Calculated properties

Calculations on GaAl2BAs4 [R3m] with PBEsol+D3 yield a calculated widest gap near the Fermi level of 0.242 eV and a calculated gap between filled and empty levels of 0.242 eV. With DFT-r2SCAN, we obtain for the (11-20) surface of AgSb3 [R-3m] (12.6 Å film) a work function of 4.5 eV. Calculations on MgZrNi2Bi2 [I-42d] with DFT-HSE06 yield a formation energy of -0.5 eV/atom. With rVV10, we obtain for a sheet of TaSn3S2Se6 [P2/m] (2 layers) a cleavage energy of 0.4 J/m2. Calculations on Ir5Al6 [C2/m] with DFT-HSE06 yield a density of states within about 0.4 eV of the Fermi level of 0.197 states/eV per atom. Calculations on zirconium-site hafnium (Hf_Zr) in K2Li2ZrTe4 [C2] (1-in-4 replacement) with vdW-DF2 (remark: doubtful: it includes the strain energy of another functional's geometry) yield a substitution energy of 0.2 eV. With DFT-HSE06, we obtain for the δ′-Ti2N(101) surface (thickness t = 3.7 Å) (remark: doubtful: the k-mesh, or the interpolation on it, may be too coarse) a work function of 2.8 eV. Calculations on zinc-site cadmium (Cd_Zn) in Nb4ZnSnC2 [P-6m2] (1-in-4 replacement) with DFT-PBEsol yield a substitution energy of 0.2 eV. With DFT-HSE06, we obtain for Tl substituting for Pb (site 1 of 2) in Pb3O4 [Pbam] (8.33% Tl) a calculated widest gap near the Fermi level of 1.559 eV and a calculated gap between filled and empty levels of 0.000 eV. As measured, Pb3O4 (P42/mbc) has a band gap of 2.1 eV (n-type). With DFT-PBEsol, we obtain for the MnCoZn2(100) surface [I4/mmm] (thickness t = 7.3 Å) a work function of 4.4 eV. With DFT-PBEsol, we obtain for Pd3Ni5 [R-3m] a density of states within about 0.4 eV of the Fermi level of 1.499 states/eV per atom, a spin polarisation near the Fermi level of -61.05 % and a largest spin moment on one atom of 0.785 μB. With DFT-r2SCAN, we obtain for Ru3Ni2Al5 [P2/m] a density of states within about 0.4 eV of the Fermi level of 0.267 states/eV per atom. Calculations on the Ni4Zn(110) surface [I4/m] (thickness t = 11.8 Å) with PBEsol+DMFT yield a largest lasting moment of a d shell in the paramagnet of 0.555 μB, a largest instantaneous moment of a d shell of 1.005 μB and a mass enhancement of the quasiparticles of 2.344. With DFT-HSE06, we obtain for the Mo2Si3C5(010) surface [Imm2] (thickness t = 7.6 Å) (remark: doubtful: it includes the strain energy of another functional's geometry) a surface energy of 1.4 J/m2. With DFT (LDA), we obtain for selenium-site phosphorus (P_Se) (site 3 of 4) in Cd2HgSe2Te [Cm] (1-in-12 replacement) (remark: doubtful: it includes the strain energy of another functional's geometry) a substitution energy of 1.4 eV. Calculations on LaNbMnGe2 [I-4m2] with DFT-PBEsol yield an elastic constant C13 of 68.89 GPa, an elastic constant C33 of 152.5 GPa, an elastic constant C44 of 62.47 GPa, a largest spin moment on one atom of 2.665 μB and a Poisson's ratio (Hill average) of 0.300. Calculations on a sheet of PdP2S6 [C2] (2 layers) with DFT-r2SCAN yield an electron affinity of 5.5 eV. Calculations on BaMgF4 [Cmc21] with DFT-HSE06 yield a lattice constant a of 4.114 Å, a lattice constant b of 14.71 Å and a lattice constant c of 5.860 Å. Experiment gives it a = 4.124, b = 14.501, c = 5.817 Å (200 K, diffraction, on the paper's own axes). With DFT-r2SCAN, we obtain for the (10-10) surface of FeCo4Pt [P6/mmm] (3.5 Å film) a surface energy of 2.3 J/m2. Calculations on a neutral vacancy on the cobalt sublattice (V_Co) in Rb2CoNi2S4 [Fmmm] (36-atom host supercell) with DFT-HSE06 (remark: doubtful) yield a calculated widest gap near the Fermi level of 0.708 eV. Calculations on NbNi2Al [P63/mmc] with OFR2 yield a density of states within about 0.4 eV of the Fermi level of 0.562 states/eV per atom. Calculations on the (010) surface of Ga3Al2P4Sb [Imm2] (4.0 Å film) with r²SCAN+rVV10 yield a surface energy of 0.8 J/m2. Calculations on the hexagonal YH3O3(10-10) surface (thickness t = 10.8 Å) with DFT-r2SCAN yield an electron affinity of 1.5 eV. With DFT-HSE06, we obtain for the Y2Ni3Cu(10-10) surface [P63/mmc] (thickness t = 8.8 Å) a work function of 3.0 eV.